{"formula": "Ti6MnAl2", "sg": "P-62m", "xc": "r²SCAN", "abs(C_Q) for Al [MHz]": 10.9, "highest ν_NQR(Al) [MHz]": 3.27}
{"formula": "RbLa(SO4)2", "sg": "P2/c", "xc": "r²SCAN", "hole effective mass along the b axis [m₀]": 13, "hole effective mass along c [m₀]": 14}
{"formula": "Ni3Ti3Te2O16", "sg": "Cm", "xc": "r2SCAN+U", "shear elastic modulus [GPa]": 58.4, "Young's modulus (Y) [GPa]": 151, "Poisson ratio": 0.29, "density ρ [g/cm3]": 5.02, "modulus of hydrostatic compression [GPa]": 119, "universal anisotropy": 0.28}
{"formula": "Sr3SeF3", "sg": "R-3", "xc": "r²SCAN", "enthalpy of formation [eV atom⁻¹]": -3.3}
{"formula": "Rh10As4P", "sg": "R-3m", "xc": "r²SCAN", "electronic density of states at the Fermi level N(E_F) [per eV per atom]": 0.34}
{"formula": "KRa2Ni2F9", "sg": "R3m", "xc": "r2SCAN+U", "Curie transition temperature [K]": 32, "mean-field estimate of the ordering temperature [K]": 92, "paramagnetic Curie temperature θ_p [K]": -98, "spin-wave bandwidth [meV]": 24}
{"formula": "IrPd4Pt4", "sg": "I4/mmm", "xc": "r²SCAN", "enthalpy of formation [eV atom⁻¹]": 0.0}
{"formula": "Rh2ZnSi", "sg": "Fm-3m", "xc": "r²SCAN", "spectral position of the reflectivity minimum [nm]": 570, "reflectance at the local minimum of the reflection spectrum [%]": 44}
{"formula": "SrRhGa", "sg": "Pnma", "xc": "r²SCAN", "ω_p [eV]": 3.24, "RMS Fermi velocity [×10⁵ m/s]": 4.54, "ρ·λ [×10⁻¹⁶ Ω m²]": 22.6, "smallest intraband plasma frequency [eV]": 2.03, "ω_p,max [eV]": 3.80, "ρ_0λ along the best axis [×10⁻¹⁶ Ω m²]": 16.7}
{"formula": "MgIr4Zn2Ge", "sg": "P4/mmm", "xc": "r²SCAN", "compression modulus [GPa]": 218}
{"formula": "PbAuCl6", "sg": "C2/m", "xc": "r2SCAN+rVV10", "D(E_F) with spin-orbit interaction [per eV per atom]": 0.11}
{"formula": "pyrite copper disulfide", "xc": "r2SCAN+rVV10", "mean atomic volume [Å³/atom]": 16, "measured": "volume 16.17 Å³/atom (diffraction)"}
{"formula": "Fr2AuOH", "sg": "P2_1/m", "xc": "r2SCAN+rVV10", "Au 5d electron count per atom (filled states)": 9.9, "centre of gravity of the occupied Au 5d states with respect to the top of the valence band [eV]": -1.65, "O 2p electron count per atom (filled states)": 5.2, "centre of gravity of the occupied O 2p states with respect to the top of the valence band [eV]": -1.80, "H 1s electron count per atom (filled states)": 0.3, "centre of gravity of the occupied H 1s states with respect to the top of the valence band [eV]": -4.52}
{"formula": "La2Rh4As3P", "sg": "P-4m2", "xc": "r²SCAN", "compression modulus [GPa]": 137}
{"formula": "Sc3ZrTi2N6", "sg": "C2/m", "xc": "r²SCAN", "imaginary part of the dielectric constant due to interband transitions at 3 eV": 3.1, "imaginary part of the dielectric constant due to interband transitions at 5 eV": 6.1}
{"formula": "SrAu2Sn2", "sg": "I4/mmm", "xc": "r²SCAN", "free-carrier plasma energy without interband screening [eV]": 5.71, "lowest bare plasma energy over all polarisations [eV]": 5.52, "first (lowest) plasmon energy [eV]": 11.74, "solar absorptance at zero transmittance [%]": 39, "daylight transmission at 10 nm thickness [%]": 20, "width of the hyperbolic region [eV]": 0.00}